Compound & Symmetry & System & measured & Method & Result \\
\hline
trigonal NbMo$_{3}$Al$_{2}$C$_{2}$ & P3m1, #156 & - & - & r²SCAN & a-axis length 3.041 Å; c lattice constant 13.54 Å \\
In4AlP2Sb3 & P1 & - & - & r²SCAN & a-axis length 4.370 Å; cell length b 6.201 Å; c lattice constant 11.64 Å \\
trigonal CaPdSn & P31m, #157 & - & - & r²SCAN & a-axis length 7.407 Å; c lattice constant 4.229 Å \\
orthorhombic TiRhAs & Pnma, #62 & Zr$_{\mathrm{Ti}}$ defect, with 12.5% zirconium & - & r²SCAN & a-axis length 6.403 Å; cell length b 3.827 Å; c lattice constant 7.417 Å; average of the 15 shortest interatomic distances from the doping site 3.002 Å; volume change per atom 1.396 % \\
TiNbSb & P4/nmm & - & - & r²SCAN & a-axis length 3.559 Å; c lattice constant 8.835 Å; volumetric mass density 7.791 g cm⁻³; average nearest-neighbour interatomic distance 2.871 Å; shortest interatomic distance 2.864 Å \\
monoclinic Ni$_{4}$Au$_{2}$Si$_{7}$ & C2/m, #12 & - & - & r²SCAN & a-axis length 12.77 Å; cell length b 3.754 Å; c lattice constant 7.949 Å; volumetric mass density 7.656 g cm⁻³; average nearest-neighbour interatomic distance 2.321 Å; lattice angle β of the conventional cell 110.0 deg \\
trigonal cesium nonachlorodibismuthate (Cs$_{3}$Bi$_{2}$Cl$_{9}$) & P321, #150 & Cd$_{\mathrm{Bi}}$ defect, 1-in-4 replacement & - & PBEsol & a-axis length 7.473 Å; c lattice constant 9.365 Å; average of the 6 shortest interatomic distances from the doping site 2.606 Å; volume change per atom -4.226 % \\
triclinic ScSbSe$_{2}$Te & P1, #1 & Cl$_{\mathrm{Te}}$ defect (next to 2 Sb and 1 Sc), 1-in-6 replacement & - & r2SCAN+D3(BJ) & a-axis length 3.920 Å; cell length b 7.217 Å; c lattice constant 10.17 Å; average of the 3 shortest interatomic distances from the doping site 2.888 Å; volume change per atom -0.937 % \\
cubic ScRhNiZn & F-43m, #216 & Fe$_{\mathrm{Ni}}$ defect, 1-in-8 replacement & - & r²SCAN & a-axis length 6.087 Å; average of the 8 shortest interatomic distances from the doping site 2.606 Å; volume change per atom -0.123 % \\
orthorhombic dicalcium aluminate (Ca$_{2}$Al$_{2}$O$_{5}$) & Ima2, #46 & Na$_{\mathrm{Ca}}$ defect, 1-in-8 replacement & - & r²SCAN & a-axis length 14.37 Å; cell length b 5.439 Å; c lattice constant 5.171 Å; average of the 7 shortest interatomic distances from the doping site 2.459 Å; volume change per atom -0.449 % \\
rhombohedral VSnO$_{2}$ & R-3m, #166 & - & - & r²SCAN & a-axis length 3.070 Å; c lattice constant 19.86 Å \\
tetragonal Ni$_{6}$Zn$_{2}$C & P4/mmm, #123 & - & - & r²SCAN & a-axis length 3.709 Å; c lattice constant 6.937 Å \\
Cr3Si-type trimolybdenum silicide & - & - & a = 4.89 Å & r²SCAN & a-axis length 4.885 Å \\
TaSi2 & P3112 & V substituting for Si, 1 in 18 & - & r²SCAN & a-axis length 4.770 Å; c lattice constant 6.624 Å; average of the 14 shortest interatomic distances from the doping site 2.834 Å; volume change per atom 0.595 % \\
monoclinic ordered In$_{0.375}$Ga$_{0.625}$P & Cm, #8 & Si$_{\mathrm{Ga}}$ defect (site 2 of 5), 1-in-15 replacement & - & r²SCAN & a-axis length 6.904 Å; cell length b 3.977 Å; c lattice constant 26.05 Å; average of the 4 shortest interatomic distances from the doping site 2.314 Å; volume change per atom -0.019 % \\
Sc2C & P-3m1 & Pt substituting for Sc, 1 in 18 & - & r²SCAN & a-axis length 3.304 Å; c lattice constant 5.598 Å; average of the 3 shortest interatomic distances from the doping site 2.235 Å; volume change per atom -2.233 % \\